Compound	Space group	System	Functional	Remark	Calculated band gap [eV]	lab value
rhombohedral KNbO<sub>3</sub>	#160	-	GW (G₀W₀@PBE)	-	3.9	-
PbSiSn<sub>3</sub>	#160	-	vdW-DF-cx	-	0.0	-
delafossite AlCuO<sub>2</sub>	#166	+2.4% equibiaxial strain in (0001), other strain components zero	PBE	-	1.7	-
ordered In<sub>0.5</sub>Ga<sub>0.5</sub>Se	-	freestanding sheet	HSE03	-	2.6	-
PW	#187	under biaxial strain of +1.5% in the (0001) plane	PBE	-	0.0	unstrained PW (Pnma): band gap 0 eV (a metal, no gap)
Al<sub>2</sub>Ga<sub>4</sub>P<sub>3</sub>Sb<sub>3</sub>	#115	ordered, space group P-4m2, 22% unlike pairs	HSE06	-	1.0	-
S<sub>4</sub>SnV	-	freestanding sheet, biaxial in-plane strain ε = -0.75%	LDA	-	0.0	-
S<sub>4</sub>Se<sub>2</sub>Sn<sub>2</sub>Ti	#156	-	HSE03	-	0.7	-
MoSTe	#160	under biaxial strain of +1.2% in the (0001) plane	GW (G₀W₀@PBEsol)	-	0.6	-
cubic Rb2SiF6	Fm-3m	-	HSE06@PBE	-	9.2	-
HfZrSnS6	-	sheet, +2.4% biaxial strain in its plane	r²SCAN	-	1.1	-
Pd<sub>2</sub>Pt	#69	-	r2SCAN+SOC	-	0.0	-
wurtzite GaP	#186	-	GW (G₀W₀@PBE)	-	2.1	GaP (P63mc): band gap 2.19 eV (nanostructure, film, 10 K, photoluminescence excitation)
Pb3Hf2TiO9	P4/mmm	at 12 GPa	r2SCANh	-	2.8	-
Mg2SSe	P-4m2	-	GW (G₀W₀@PBE)	-	4.3	-
ZnIn2S4	I-4	-	HSE06@PBE	-	2.6	ZnIn2S4 (phase not stated): optical gap 2.58 eV (powder, direct Tauc plot, solvothermal in ethylene glycol at 120 C, diffuse reflectance)
cubic Br<sub>3</sub>CsPb	-	pressure: 2 GPa	HSEsol	-	1.9	-
Ca<sub>2</sub>CuO<sub>4</sub>Sb	#123	pressure: 20 GPa	PBE	-	0.0	-
Co<sub>7</sub>Pd<sub>3</sub>	#156	-	r²SCAN	-	0.0	-
Al<sub>3</sub>AsP<sub>2</sub>	#156	ε_[0001] = +0.5%, uniaxial	HSE06@PBE	-	2.3	-
Ti2HfCN2	I4/mmm	-	AM05	-	0.0	-
BiNa<sub>2</sub>O<sub>6</sub>Sb	#146	+1% equibiaxial strain in (0001), other strain components zero	PBE0@PBE	-	3.7	-
Ge<sub>3</sub>PbS<sub>4</sub>	#6	-	HSE06@PBE	-	1.3	-
AuS<sub>3</sub>Sb	#15	-	PBEsol	-	0.0	-
PdPtSe<sub>2</sub>Te<sub>2</sub>	#6	-	LDA	-	0.0	-
Cs<sub>2</sub>F<sub>6</sub>FeTl	#225	-	LDA	doubtful	0.2	-
CuInSSe	#25	ε_[100] = -1.5%, uniaxial	PBEsol	-	0.0	unstrained CuInSSe (alloy, I-42d): band gap 1.2 eV
ordered Si<sub>0.625</sub>Ge<sub>0.375</sub>	#215	pressure: 2 GPa	LDA	-	0.4	-
NbO<sub>2</sub>	#88	-	HSEsol	-	1.2	NbO2 (distorted rutile (low-temperature tetragonal), I41/a): band gap 0.57 eV (film, 20 nm, FTIR reflectance and transmittance)
VMoN2	P-3m1	+1.5% biaxial strain in the (0001) plane	WC	-	0.0	-
AlAs<sub>2</sub>FeSe<sub>6</sub>	#160	-	HSE06	-	0.0	-
BrFePZn	#6	-	PBEsol	-	0.0	-